{"compound": "rock-salt HfN", "system": "at a pressure of 20 GPa", "experiment": "HfN (Fm-3m) at ambient pressure: volume 11.53 Å³/atom (diffraction)", "method": "LDA", "mean atomic volume [Å³/atom]": 10.5}
{"compound": "ferroelectric NaNO2", "system": "under biaxial strain of -1% in the (010) plane", "experiment": "unstrained NaNO2 (Imm2): volume 13.00 Å³/atom (30 K, diffraction)", "method": "PBEsol", "mean atomic volume [Å³/atom]": 13.1}
{"compound": "B19 MoIr", "method": "revTPSS", "average electron speed at the Fermi level [10⁵ m/s]": 5.790}
{"compound": "Mo2ZrTiN4", "space_group": "P4mm", "method": "SevenNet-l3i5 (machine-learned potential)", "mean atomic volume [Å³/atom]": 10.6}
{"compound": "BaSr2Al3Si3H3", "space_group": "R3", "method": "PBEsol", "directional harmonic mean hole mass ⟨1/m_h*⟩⁻¹ [mₑ]": 0.797, "modulus of rigidity (Hill average) [GPa]": 42.24, "Hill Young's modulus E_H [GPa]": 100.6, "maximum phonon frequency at Γ (simulation cell) [cm⁻¹]": 1205, "mixing enthalpy with respect to P3m1 SrAlSiH and P3m1 BaAlSiH [meV per atom]": 3.020, "Voigt-Reuss-Hill Poisson ratio ν_VRH": 0.191}
{"compound": "B2NP", "space_group": "P-4m2", "system": "under biaxial strain of -1% in the (001) plane", "method": "r2SCAN", "directional harmonic mean hole mass ⟨1/m_h*⟩⁻¹ [mₑ]": 0.299, "ΔE vs. the undeformed cell [meV per atom]": 3.093, "average in-plane stress (σ_xx + σ_yy)/2 (tensile > 0) [GPa]": -5.511}
{"compound": "Ge", "method": "WC", "D(E) averaged from about 0.4 eV below to about 0.4 eV above E_F [states/eV per atom]": 0.035}
{"compound": "Pt2Si3", "space_group": "P-3m1", "method": "PBE", "ΔE_f [eV per atom]": -0.33}
{"compound": "cubic BAs", "space_group": "F-43m", "system": "under biaxial strain of -1.5% in the (001) plane", "method": "PBEsol", "directional harmonic mean hole mass ⟨1/m_h*⟩⁻¹ [mₑ]": 0.228, "ΔE vs. the undeformed cell [meV per atom]": 6.230, "average in-plane stress (σ_xx + σ_yy)/2 (tensile > 0) [GPa]": -4.940}
{"compound": "In2AlN2As", "space_group": "I-4m2", "method": "PET-OMAD-S (machine-learned potential)", "ΔE_f [eV per atom]": -0.29}
{"compound": "AlSb", "space_group": "F-43m", "system": "+1.5% uniaxial strain along [110]", "experiment": "unstrained AlSb (F-43m): volume 28.86 Å³/atom (diffraction)", "method": "revPBE+D3", "mean atomic volume [Å³/atom]": 29.9}
{"compound": "ZnSe", "system": "under biaxial strain of +1% in the (111) plane", "experiment": "unstrained ZnSe (F-43m): shear modulus 29.1 GPa, Young's modulus 70.3 GPa (polycrystal, CVD), Poisson's ratio 0.28 (polycrystal, CVD), longitudinal speed of sound 4.58 km/s", "method": "PBEsol", "modulus of rigidity (Hill average) [GPa]": 28.68, "Hill Young's modulus E_H [GPa]": 74.54, "ΔE vs. the undeformed cell [meV per atom]": 1.335, "Voigt-Reuss-Hill Poisson ratio ν_VRH": 0.299, "polycrystalline longitudinal sound velocity [km/s]": 4.348}
{"compound": "O3-NaRhO2", "method": "PBE", "remark": "doubtful", "directional harmonic mean hole mass ⟨1/m_h*⟩⁻¹ [mₑ]": 6.153}
{"compound": "rock-salt TiN", "space_group": "Fm-3m", "system": "at 5 GPa", "experiment": "TiN (Fm-3m) at ambient pressure: shear modulus 176.2 GPa, Young's modulus 440 GPa; TiN (cubic, Fm-3m) at ambient pressure: C11 625 GPa, C12 165 GPa", "method": "PBEsol", "D(E) averaged from about 0.2 eV below to about 0.2 eV above E_F [states/eV per atom]": 0.394, "average electron speed at the Fermi level [10⁵ m/s]": 7.443, "modulus of rigidity (Hill average) [GPa]": 213.8, "Hill Young's modulus E_H [GPa]": 525.5, "C11 [GPa]": 700.3, "C12 [GPa]": 134.6}
{"compound": "Hf2NbC2N", "space_group": "I4mm", "method": "PET-OMAD-S (machine-learned potential)", "remark": "without LO-TO splitting", "maximum zone-center phonon frequency (no LO-TO splitting) [cm⁻¹]": 640}
{"compound": "CsBiSe2", "space_group": "R-3m", "method": "PBEsol", "D_calc [g/cm^3]": 6.266, "mean NN distance [Å]": 3.106, "cell parameter a [Å]": 4.300, "c-axis length [Å]": 24.82, "average Cs-site bond length (6 nearest neighbors) [Å]": 3.538}
{"compound": "InBNAs", "space_group": "R3m", "method": "PBEsol", "remark": "without LO-TO splitting", "maximum zone-center phonon frequency (no LO-TO splitting) [cm⁻¹]": 836}
{"compound": "D019 Ti3Al", "experiment": "volume 16.72 Å³/atom (300 K, diffraction)", "method": "EAM (force field)", "mean atomic volume [Å³/atom]": 17.2}
{"compound": "pyrite FeS2", "space_group": "Pa-3", "system": "at 15 GPa", "experiment": "FeS2 (Pa-3) at ambient pressure: bulk modulus 142.7 GPa (295 K, Voigt-Reuss-Hill average of measured elastic constants)", "method": "PBEsol", "compression modulus [GPa]": 251}
{"compound": "L10 NiCu", "method": "r2SCAN", "remark": "doubtful", "D(E) averaged from about 0.2 eV below to about 0.2 eV above E_F [states/eV per atom]": 1.044}
{"compound": "NiAs-type PtSb", "space_group": "P6_3/mmc", "method": "PBEsol", "D(E) averaged from about 0.2 eV below to about 0.2 eV above E_F [states/eV per atom]": 0.450, "average electron speed at the Fermi level [10⁵ m/s]": 7.638, "modulus of rigidity (Hill average) [GPa]": 35.24, "Hill Young's modulus E_H [GPa]": 97.68, "C11 [GPa]": 184.2, "C12 [GPa]": 126.5}
{"compound": "Y2AsP", "space_group": "P4/mmm", "method": "SCAN", "mixing enthalpy with respect to Fm-3m YAs and Fm-3m YP [meV per atom]": 9.026}
{"compound": "CuAgIn2Te4", "space_group": "I-4", "method": "PBEsol", "D_calc [g/cm^3]": 6.053, "mean NN distance [Å]": 2.645, "cell parameter a [Å]": 6.291, "c-axis length [Å]": 12.64, "average distance between Cu and its 4 nearest neighbours [Å]": 2.558, "average distance between Ag and its 4 nearest neighbours [Å]": 2.736}
{"compound": "InAlP2", "space_group": "P-4m2", "method": "GFN1-xTB (tight binding)", "mean atomic volume [Å³/atom]": 23.8}